Within r²SCAN, Pr2Cd5 (Ibam) is found to have a width of the photon-energy interval showing hyperbolic behaviour of 0.00 eV, a CIELAB chroma of 4, a CIELAB lightness of 77, a CIE a* of 0.00, a CIELAB b* of -4 and a minimum ħω_p over polarizations of 2.50 eV.
Within r²SCAN, Mg₃WN₄ (Pmn2₁, No. 31) is found to have a r2SCAN electronic dielectric constant of 4.57.
Within r²SCAN, the (101̄2) face of ZrFe₃Ge₂ (P6₃/mmc, No. 194) is found to have a surface energy γ of 2.0 J m⁻².
In experiments on HfMo2 (Fd-3m), the formation enthalpy is -19.2 kJ/mol (powder, high-temperature direct synthesis calorimetry). Within r²SCAN, HfMo2 (Fd-3m) is found to have an enthalpy of formation of -0.2 eV per atom.
The (110) face of In₂GeS (I4̄2d, No. 122) was studied in r²SCAN, where its surface energy γ equals 0.5 J m⁻².
Within HSE06, with r²SCAN's spin-orbit correction, Zn₂Ge₃O₈ (P4₃32, No. 212) (wavelength: 248, thickness: 2000, diameter: 80, bias: 5, gap: HSE06, bands: semilocal, electron mobility: 70) (remark: with an input set by hand) is found to have a calculated band gap energy E_g of the photodiode material of 4.60 eV.
Within linear response in r²SCAN, LaRuSi (P4/nmm, No. 129) is found to have a λ_ep (r2SCAN) of 0.51.
Hf₄C₃ (C2/c, No. 15) was studied in r²SCAN, where its total magnetic moment per atom equals 0.0 μB/atom.
Within r²SCAN, FeCo₂Sn₃ (Pmma, No. 51) is found to have a mass per unit volume of 8.37 g/cm³, an energy relative to competing phases of 141 meV atom⁻¹, a cohesive energy per atom of 3.92 eV per atom and a DOS at E_F of 0.53 per eV per atom.
Ba₂HfO₄ (I4/mmm, No. 139) was studied in r²SCANh, where its calculated minimum direct energy gap equals 4.82 eV, its calculated fundamental gap including spin–orbit effects equals 4.62 eV, its mass per unit volume equals 7.37 g/cm³ and its energy relative to competing phases equals -10 meV atom⁻¹.
Within r²SCAN, Ir4Cu (R-3m) is found to have a room-temperature resistivity of 8 uOhm cm.
Within r²SCAN, Ag₃ZnIn (P2₁/m, No. 11) is found to have a shear elastic modulus of 27 GPa and a tensile modulus of 74 GPa.